First-principles data

HSE06 gives a (001)-oriented surface of NbIr in No. 11 (4.9 Å thick film) a calculated bandgap energy of 0.00 eV. As measured, bulk NbIr (phase not stated) has a band gap of 0 eV (a metal, no gap).
PBEsol gives a (110)-oriented surface of RbAuSeS2 in No. 15 (10.9 Å thick film) a calculated bandgap energy of 1.55 eV.
HSEsol gives a (010)-oriented surface of Mn2Ag2AlS6 in No. 12 (10.1 Å thick film) (remark: doubtful) a calculated bandgap energy of 0.54 eV.
r²SCAN+SOC predicts that a (100)-oriented surface of CaRuRhC2 in No. 119 (11.1 Å thick film) has a calculated bandgap energy of 0.00 eV.
HISS gives a (110)-oriented surface of MoPt2Cu in No. 123 (5.8 Å thick film) a calculated bandgap energy of 0.00 eV.
optPBE-vdW predicts that CaMg2PBi in No. 156 has a calculated bandgap energy of 0.76 eV.
HSE06 predicts that a (110)-oriented surface of PdZn5 in No. 38 (3.5 Å thick film) has a calculated bandgap energy of 0.00 eV.
HSE03 predicts that a (001)-oriented surface of Ta2WC3 in No. 139 (13.2 Å thick film) has a calculated bandgap energy of 0.00 eV.
r2SCAN gives a (110)-oriented surface of Pt3AgGa2 in No. 123 (8.1 Å thick film) a calculated bandgap energy of 0.00 eV.
PBEsol+DMFT predicts that Ag2NiGaF8 in No. 65 has a calculated bandgap energy of 0.00 eV.
HSE06+D3 gives aluminium tribromide (AlBr3) in No. 12 a calculated bandgap energy of 5.01 eV.
HSE12s gives SrAgAl5Ga in P4mm a calculated bandgap energy of 0.00 eV.
HSE06 predicts that V2Rh3 in No. 71 has a calculated bandgap energy of 0.00 eV.
HSE06 predicts that Na4TlI5 in Immm has a calculated bandgap energy of 3.83 eV.
PBEsol predicts that a (110)-oriented surface of CaMgLa2 in No. 123 (8.5 Å thick film) has a calculated bandgap energy of 0.00 eV.
HSE06 predicts that the (100) surface of Nb8Ir in I4/mmm (14.5 Å film) has a calculated bandgap energy of 0.00 eV.
PBEsol gives a (010)-oriented surface of Ge4S2SeTe in No. 11 (3.9 Å thick film) a calculated bandgap energy of 0.83 eV.
GW (G0W0@r²SCAN) predicts that a (11-20)-oriented surface of CaAg2S2 in No. 164 (6.2 Å thick film) has a calculated bandgap energy of 2.61 eV.
AM05 predicts that Ru3Ga2Al in No. 65 has a calculated bandgap energy of 0.00 eV.
PBEsol predicts that a (010)-oriented surface of TaNbAsP in No. 8 (5.1 Å thick film) has a calculated bandgap energy of 0.00 eV.
HSE06 predicts that a (001)-cut slab of MgAs2 (about 8 Å thick, with antimony in place of the outermost arsenic) has a calculated bandgap energy of 1.50 eV.
MVS predicts that ZrTiPd in No. 123 has a calculated bandgap energy of 0.00 eV.
r²SCAN+rVV10+SOC predicts that a (110)-oriented surface of Y5Sc4Rh4 in No. 87 (8.3 Å thick film) has a calculated bandgap energy of 0.00 eV.
r2SCAN gives HfZr5AlAs2 in No. 38 a calculated bandgap energy of 0.00 eV.
SCAN+rVV10 gives a (101)-oriented surface of TaIr4Al5 in No. 123 (8.7 Å thick film) a calculated bandgap energy of 0.00 eV.
HISS predicts that VNiSi in No. 62 has a calculated bandgap energy of 0.00 eV.
r²SCAN+SOC gives a (11-20)-oriented surface of Zr2PtPdGa2 in No. 187 (6.7 Å thick film) a calculated bandgap energy of 0.00 eV.
HSE12s predicts that HfZr3VN5 in No. 107 (remark: not the ground state) has a calculated bandgap energy of 0.00 eV.
HSE06 predicts that the (100) surface of RuO2 in C2/m (13.8 Å film) has a calculated bandgap energy of 0.00 eV. Experiment gives bulk RuO2 (P42/mnm) a band gap of 0 eV (a metal, no gap).
HSE12s predicts that Mg2MnCdS2Te2 in No. 8 has a calculated bandgap energy of 2.35 eV.
HSE06+D3 gives an ultrathin sheet of TeSe2 in No. 5 (5-layer stack) a calculated bandgap energy of 1.80 eV.
LDA predicts that PbGeSi14C4 in No. 1 has a calculated bandgap energy of 0.00 eV.